Computed values

Sr2PbSnO6 (space group P4/mmm) by r2SCAN+rVV10 (remark: doubtful: the gap is so narrow that the bands may be crossed or inverted) => theoretical direct gap Eg,dir 1.227 eV
RbPF6 (space group R-3) by r2SCAN+D4 => ΔHf -3.0 eV per atom
trigonal Te (space group P3121), +0.75% uniaxial strain along [11-20] by PBE+rVV10L (remark: doubtful: the gap is so narrow that the bands may be crossed or inverted) => theoretical direct gap Eg,dir 0.070 eV [experimental value: unstrained Te (trigonal, P3121): band gap = 0.32 eV (quoted from earlier literature)]
SnCd2Se2Te (space group P3m1) by rev-vdW-DF2 => calculated density 6.689 g/cc, average distance from each atom to its closest neighbor 2.919 angstrom, cell parameter a 4.199 angstrom, c-axis lattice parameter 10.23 angstrom, mean bond length between the Cd site and its 6 nearest neighbours 2.922 angstrom
alpha-Zr (space group P63/mmc) by DFT (PBEsol) => cell volume per atom 22 A^3/atom [experimental value: volume = 23.28 Å³/atom (diffraction)]
rock salt HgTe by PBEsol+SOC => cell volume per atom 27 A^3/atom [experimental value: HgTe (F-43m): volume = 33.70 Å³/atom (diffraction)]
Ta2SiGe3 (space group Amm2) by PET-OMat-S (machine-learned potential) => lowest zone-centre optic mode frequency (negative when imaginary) 91.70 cm⁻¹
face-centered cubic Sn by DFT (PBEsol) => cell volume per atom 26 A^3/atom [experimental value: Sn (I41/amd): volume = 27.06 Å³/atom (298 K, diffraction)]
Rb2AuSbI6 (space group P4/mmm) by DFT (PBEsol) => cell volume per atom 41 A^3/atom
tetragonal AgGaS2, at 1 GPa by DFT (PBEsol) (remark: doubtful) => mean high-frequency relative permittivity 7.575, static refractive index n(0) averaged over directions 2.752 [experimental value: AgGaS2 (I-42d) at ambient pressure: electronic permittivity = 5.7 (optical reflectivity); AgGaS2 (chalcopyrite, I-42d) at ambient pressure: refractive index = 2.32]
Co2GeSi (space group P21), -2.4% biaxial strain in the (100) plane, other dimensions held by DFT (PBE) => average distance from each atom to its closest neighbor 2.317 angstrom, minimum first-shell coordination distance d_min of Si 2.298 angstrom, longest Si–neighbour distance in the first coordination sphere 2.816 angstrom
In6AlAs4Sb3 (space group Imm2), +0.5% biaxial strain in the (001) plane by DFT-LDA => energy relative to the unstrained structure 0.316 meV per atom, average in-plane stress (tensile positive) 0.357 GPa